MoP (space group P-6m2) by rMS-RPBEl => cell volume per atom 14 Å³/atom [experiment: volume 14.35 Å³/atom (diffraction)]
WCo3Al2 (space group P4/mmm), +0.75% isotropic strain within the (001) plane by PET-OMat-S (machine-learned potential) => cell volume per atom 12 Å³/atom
BaSr2Sb2 (space group P-3m1) by GGA-PBEsol => cell volume per atom 39 Å³/atom
YW2Si2C (space group P4/mmm) by PBEsol+SOC => cell volume per atom 15 Å³/atom
Zr4Se3S (space group I4mm) by r²SCAN => cell volume per atom 20 Å³/atom
Al2NP (space group Pmn2_1) by r²SCAN => cell volume per atom 15 Å³/atom
WTi3N4 (space group Cmm2) by PET-OMat-S (machine-learned potential) => cell volume per atom 10 Å³/atom
SrCu2O2 (space group I41/amd), -2% uniaxial strain along [001] by PET-OMat-S (machine-learned potential) => cell volume per atom 15 Å³/atom